Calculated properties

Crystal; Space group; Case; Method; Remark; Result; experiment
TiPd3; I4/mmm; -; r2SCAN meta-GGA; -; lowest optical phonon at the zone centre (negative if imaginary) 135.8 cm⁻¹; -
Sn3As4; P-43m; -; r2SCAN meta-GGA; -; "lowest optical phonon at the zone centre (negative if imaginary) 61.03 cm⁻¹; mean lattice thermal conductivity at 300 K 9.905 W/(m K); mean lattice thermal conductivity at 300 K with a single isotope of each element 10.42 W/(m K)"; -
Mo4WTa; P-3m1; -; r2SCAN meta-GGA; -; "resistivity from phonons at 300 K (in the basal plane) 5.019 μΩ cm; resistivity from phonons at 300 K (along c) 4.581 μΩ cm; electron-phonon coupling constant λ 0.266; electrons' mean free path at 300 K 18.10 nm"; -
delafossite copper aluminum oxide; R-3m; -; r2SCAN meta-GGA; -; volume 10 Å³ per atom; volume 10.04 Å³/atom (diffraction)
niobium monoxide (NbO); Pm-3m; +1% uniaxial strain along [111], other dimensions held; LAK; -; "density of states within about 0.2 eV of the Fermi level 0.336 states/eV per atom; energy relative to the unstrained cell 0.224 meV/atom; uniaxial stress, positive in tension 3.754 GPa"; -
BeCsP; P-6m2; -; DFT (PBEsol); -; volume 23 Å³ per atom; -
NbSrNO2; I4cm; +0.5% uniaxial strain along [110]; HSE06 hybrid DFT; -; volume 13 Å³ per atom; -
PdNiPt8; P4/m; +0.8% biaxial strain in the (001) plane; DFT (PBEsol); -; calculated band gap 0.0 eV; -
MnPd2In; Fm-3m; -; r2SCAN-L; -; "density of states within about 0.2 eV of the Fermi level 0.453 states/eV per atom; mean Fermi velocity 7.623 10⁵ m/s; spin polarisation near the Fermi level -19.67 %; largest spin moment on one atom 4.085 μB"; ordered moment 4.3 μB (cubic, for Mn, 4.2 K)
PdMnFe2; Cmmm; -; DFT (PBEsol); not the ground state; "density 9.097 g/cm³; mean distance to the nearest neighbour 2.547 Å; lattice constant a 5.094 Å; lattice constant b 7.596 Å; lattice constant c 2.576 Å; mean distance from the Mn site to its 12 nearest neighbours 2.603 Å"; -
AuCa; Cmcm; -; DFT-LDA; -; "density of states within about 0.2 eV of the Fermi level 0.583 states/eV per atom; mean Fermi velocity 5.242 10⁵ m/s"; -
NbTaCS2; C2/m; -; r2SCAN meta-GGA; -; density of states within about 0.2 eV of the Fermi level 0.272 states/eV per atom; -